Compound & Symmetry & Case & Theory & Result & experimental value \\
\hline
epsilon-Cu3Sn & Pmmn & - & r2SCAN & bulk modulus B$_{0}$ 125 GPa & bulk modulus 113.8 GPa (ultrasonic pulse-echo) \\
Mg6GaGe2 & P-62m & (11-22) surface & r2SCAN+rVV10 & surface formation energy 0.9 J/m² & - \\